Simulation summary

1. cubic palladium diselenide: PBE lattice constant a 6.268 Å, density 7.131 g/cm³, mean distance to the nearest neighbour 2.499 Å, shortest distance between two atoms 2.436 Å [measured: PdSe2 (distorted pyrite-type orthorhombic, Pbca): density = 6.77 g/cm³]
2. LaAgCu (P-6m2), (11-20) surface, 11.5 Å film: PBE work function 3.45 eV
3. AlAs3GaIn (Pm), neutral aluminum antisite on the gallium site (site 1 of 2), 24-atom cell, from the pure elements: r2SCAN (remark: doubtful: it includes the strain energy of another functional's geometry) formation energy -0.37 eV
4. Pb6S5Se(10-10) surface (P-3m1), 3.6 Å film: PBEsol mean distance to the nearest neighbour 2.632 Å, distance between the film's outermost nuclei 3.078 Å, shortest distance between two atoms 2.525 Å
5. Ru3Ta2Ti(101) surface (P4/mmm), 5.8 Å film: PBEsol work function 4.15 eV
6. wurtzite aluminium nitride(11-20) surface, 6.3 Å film: SCAN ionization potential 6.09 eV [measured: AlN (P63mc): ionisation energy = 9.5 eV (air-exposed epitaxial film, unchanged after sputter and anneal, synchrotron ARUPS)]
7. columbite titanium(IV) oxide, substitutional palladium impurity at the titanium site, 1 in 8: HSEsol computed widest gap near the Fermi level 2.662 eV, computed gap between filled and empty levels 2.662 eV [measured: TiO2 (Pbcn): band gap = 3.18 eV (powder, nanostructure, valence-loss EELS and UV-VIS diffuse reflectance)]
8. Ga4N3P (P-43m): PET-OMat-S (machine-learned potential) volume 13.8 Å³/atom
9. AlAs3Ga6In5Sb9 (Cm): PET-OMat-S (machine-learned potential) volume 31.0 Å³/atom
10. In2N5Sc2Y(100) surface (C2/m), 9.5 Å film: rev-vdW-DF2 surface energy 2.26 J/m2
11. O8Si3Ti (Cmmm), neutral missing oxygen atom (site 2 of 3), 24-atom cell: PBEsol mean outward shift of the defect site's first shell of neighbours -0.062 Å, largest shift of a host atom 0.285 Å
12. TaW2, (10-10) thin film, about 8 Å thick ({211} on the underlying cubic axes): PBEsol density of states within about 0.2 eV of the Fermi level 0.987 states/eV per atom
13. FeMnNi5Pt (P4/mmm), substitutional lithium impurity at the nickel site (next to 4 Mn and 8 Ni), 5% Li: PBEsol lattice constant a 3.598 Å, lattice constant c 7.073 Å, mean distance from the doped site to its 12 nearest neighbours 2.525 Å, change in volume per atom 0.217 %
14. BFeNi(110) surface (Fmmm), 5.3 Å film: PET-OMat-S (machine-learned potential) surface energy 2.40 J/m2
15. hafnium metal, (11-20) thin film, about 10 Å thick, with Nb for the outermost Hf: PBE density of states within about 0.2 eV of the Fermi level 1.770 states/eV per atom
16. As2Cd4S(11-20) surface (P3m1), 4.4 Å film: PBE electron affinity 3.25 eV
17. Cu3Au-type Au3Pd, neutral nitrogen interstitial, 32-atom cell: PBE largest shift of a host atom 0.183 Å
18. As2PTa3(010) surface (Imm2), 5.1 Å film: PBEsol work function 4.74 eV
19. zirconium(IV) selenide(100) surface (Pca2_1), 13.3 Å film: PBE electron affinity 3.25 eV [measured: ZrSe2 (P-3m1): electron affinity = 5.02 eV ((001) face, photoemission threshold minus known band gap)]
20. NiFe (Pmma): PBEsol volume 10.8 Å³/atom [measured: NiFe (P4/mmm): volume = 11.49 Å³/atom (diffraction)]
21. Mo2STe3 (P3m1), neutral hydrogen interstitial, 24-atom cell, from the pure elements: PET-OMat-S (machine-learned potential) (remark: doubtful: it includes the strain energy of another functional's geometry) formation energy 0.17 eV
22. gamma-gallium monoselenide, neutral missing gallium atom (site 2 of 2), under -1% of biaxial strain in the (0001) plane, 28-atom cell: PBE+D3(BJ) computed widest gap near the Fermi level 1.159 eV, computed gap between filled and empty levels 0.000 eV [measured: undoped GaSe (R3m): band gap = 2.0 eV]
23. GeScSiV(010) surface (Pmc2_1), 10.1 Å film: PET-OMAD-S (machine-learned potential) surface energy 1.90 J/m2
24. Ge2HfO8Ti (I-4m2): LDA+U computed widest gap near the Fermi level 2.872 eV, computed gap between filled and empty levels 2.872 eV